Calculated properties

- rhombohedral InSe (indium monoselenide) [R-3m, no. 166]: r2SCAN+rVV10 density-of-states mass of the electrons 0.12 mₑ, electron mass in the lightest direction 0.09 mₑ, electron mass in the heaviest direction 0.15 mₑ, electrons' distance to the next band at their edge 1.78 eV, density-of-states mass of the holes 0.71 mₑ, hole mass in the lightest direction 0.11 mₑ; vs experiment: InSe (phase not stated): electron mass = 0.143 m_e; InSe (γ, R3m): hole mass = 0.73 m_e (in the basal plane, photoluminescence)
- C40 niobium disilicide: r²SCAN bulk modulus 184 GPa, shear modulus 151 GPa, Young's modulus 356 GPa; vs experiment: bulk modulus = 191.5 GPa (single crystal, resonant ultrasound spectroscopy), shear modulus = 153.2 GPa (single crystal, resonant ultrasound spectroscopy), Young's modulus = 362.8 GPa (single crystal, resonant ultrasound spectroscopy)